Calculated properties

formula & space group & case & functional & atomic volume [Å^3/atom] & experiment \\
\hline
Sc3Pt2Zn & #123 & - & HSE & 18.1 & - \\
Nb4W & #87 & (001) plane strained biaxially by +0.75% & GGA-PBEsol & 17.2 & - \\
LaZnGa3 & #107 & - & PET-OMAD-S (machine-learned potential) & 19.2 & - \\
Ta2O5 & #12 & P = 12 GPa & MS2 & 12.8 & Ta2O5 (Pmmm) at ambient pressure: volume 12.73 Å³/atom (diffraction) \\
YLuV2O8 & #119 & - & CHGNet 0.3.0 (machine-learned potential) & 13.5 & - \\
In3Al3P5N & #156 & - & GGA-PBEsol & 21.0 & - \\
WMoRu2 & I4/mmm & - & r²SCAN & 14.6 & - \\
TiTaNb2C2 & #156 & - & r2SCAN+rVV10 & 13.8 & - \\
Sr2SSe & #123 & - & GGA-PBEsol & 28.2 & - \\
NaH & #160 & - & PET-OMat-S (machine-learned potential) & 14.3 & NaH (Fm-3m): volume 14.53 Å³/atom (diffraction) \\
BeZn2CdSeTe3 & #6 & P = 2 GPa & HSE12 & 26.1 & - \\
TlScF6 & #148 & - & PET-OMat-S (machine-learned potential) & 17.1 & - \\